Simulation summary

## rhombohedral Ga₃VO₇ (R3m)
r2SCAN results
shear modulus G: 58 GPa
modulus of elasticity: 155 GPa

## rhombohedral CsScSe₂ (R3̄m)
HSE06 results
theoretical Eg^dir: 2.97 eV
theoretical band gap including spin-orbit coupling: 2.07 eV
mass density: 4.77 g/cc
ΔE vs. competing phases: -2 meV atom⁻¹

## Y3CuSiSe7 (P63), (10-10) surface, another cut
r2SCAN results
surface formation energy: 0.60 J/m2

## rhombohedral AuGaO₂ (R3̄m)
r2SCAN results
mass density: 10.31 g/cc
ΔE vs. competing phases: 3 meV atom⁻¹
E_coh: 4.32 eV atom⁻¹

## SrIr8O20 (P-421m)
r2SCAN results
cell volume per atom: 12.4 A^3/atom

## tetragonal BaLaZr₃Os₂SnS (P4/nmm)
PBEsol results
theoretical VBM–CBM gap: 0.00 eV

## HgAs2O6 (P-31m), (10-12) surface
band alignment in G0W0 (on r2SCAN's bands) results
ionization energy (G0W0): 8.99 eV
G0W0 electron affinity: 5.87 eV

## tetragonal Mg₅Tl₂In₁₂Si₅Sb₄P₂₀ (I4̄2m)
r2SCAN results
formation energy: -0.37 eV atom⁻¹

## rhombohedral Cu₃Si₂ (R3̄m)
r2SCAN results
cell volume per atom: 12.2 A^3/atom

## Mg4Cd4O(O2)F12 (R3m)
r2SCAN+rVV10 results
mass density: 5.06 g/cc
ΔE vs. competing phases: 99 meV atom⁻¹
E_coh: 4.20 eV atom⁻¹

## monoclinic NaBTeO₅ (C2/c)
r2SCAN results
mass density: 4.93 g/cc
ΔE vs. competing phases: 59 meV atom⁻¹
E_coh: 4.66 eV atom⁻¹

## hexagonal magnesium selenide (MgSe) (P6₃/mmc)
HSE06 results
theoretical VBM–CBM gap: 3.07 eV
lab value: MgSe (zinc blende, F-43m): band gap = 4.05 eV (300 K)

## rhombohedral SrSn₂Bi (R3̄m), pH: 7
a Pourbaix diagram (r2SCAN+rVV10, with tabulated energies of ions and oxides) results
aqueous decomposition free energy ΔG_pbx at 1.23 V and pH 7: 4.86 eV atom⁻¹
fraction of atoms, not counting oxygen and hydrogen, that pass into solution or the gas phase at pH 7 and a potential of 1.23 V: 25 %
V(O-containing solid products)/V(parent) at pH 7, E = 1.23 V: 0.9

## hollandite titania (I4/m), (100) surface, on: cation
r2SCAN+U results
E_ads (H₂O, metal/metalloid ion site): -0.92 eV
E_ads (NH₃, metal/metalloid ion site): -1.19 eV
adsorption energy difference (H₂O minus NH₃) at a metal or metalloid cation site: 0.27 eV

## rhombohedral Nb₂SiSe₄Cl₃ (R3)
optB86b-vdW results
cell volume per atom: 25.3 A^3/atom

## trigonal Ba₂IrPd (P3̄m1)
r2SCAN results
cell volume per atom: 30.0 A^3/atom

## CuHgBeAlTe4 (I-4), interstitial H
the study of a defect (r2SCAN, against HSE06's band edges) results
E_form (mid-gap Fermi level, growth conditions favoring the defect): 1.74 eV

## monoclinic ordered WSe₁.₅S₀.₅ (Cm)
the study of doping limits (r2SCAN+rVV10, against HSE06's band edges) results
n-type doping limit below the conduction band minimum: -0.87 eV
p-type doping limit above the VBM: -1.72 eV

## monoclinic Ag₄Hg₄V₃O₁₂(AsO₄) (C2)
r2SCAN results
mass density: 7.05 g/cc

## orthorhombic ordered Ge₀.₂₅Si₀.₇₅C (Pmn2₁)
a fit to the RPA's screening (on r2SCAN's bands) results
screening wave vector: 1.42 Å⁻¹

## tetragonal Pb₅Sn₅Se₉S (P4/m)
vdW-DF3-opt2 results
formation energy: -0.50 eV atom⁻¹

## monoclinic CsRbBeSiTe₄ (C2)
HSE06 results
theoretical Eg^dir: 2.33 eV
theoretical band gap including spin-orbit coupling: 2.04 eV

## trigonal Fe₈Ga (P3̄m1), (202̄3) surface
r2SCAN results
surface formation energy: 2.34 J/m2

## trigonal CsCu₃S₂ (P3̄m1)
r2SCAN+rVV10 results
formation energy: -0.59 eV atom⁻¹

## tetragonal Mn₃Al (I4/mmm), neutral Mn monovacancy
r2SCAN results
vacancy-induced Δμ_tot: -1.94 μ_B

## tetragonal BaZnAl₄Si₂ (P4/mmm)
r2SCAN results
γ (most stable face and termination): 0.54 J/m2
work function ϕ of the energetically favoured termination of the easiest-to-form crystal face: 1.40 eV

## α-cesium chloride
r2SCAN+rVV10 results
formation energy: -2.34 eV atom⁻¹
lab value: formation enthalpy = -442.9 kJ/mol (compiled standard enthalpy)

## orthorhombic ScTi₃Ru₆Si₂ (Immm), neutral Ti monovacancy
r2SCAN results
vacancy-induced Δμ_tot: 0.00 μ_B

## hexagonal CoNi₃ (P6₃/mmc), (0001) surface
the study of a molecule's splitting in DFT (r2SCAN, on a path from the gas that only a learned potential relaxed) results
remark: on (0001)
r2SCAN E_act for surface dissociation of H₂S (gas-phase initial state): 0.00 eV

## orthorhombic Rb₂Zn₃Se₄ (Ibam)
HSE06 results
magnetic moment per atom: 0.00 μB/atom

## cubic HfPtGa (F4̄3m)
r2SCAN results
mass density: 12.50 g/cc
ΔE vs. competing phases: 144 meV atom⁻¹
E_coh: 5.86 eV atom⁻¹
density of states at the Fermi level: 1.54 per eV per atom

## tetragonal Gd₂RhAg (P4/mmm), (212) surface
r2SCAN results
remark: perhaps lowered by a distortion
surface formation energy: 1.03 J/m2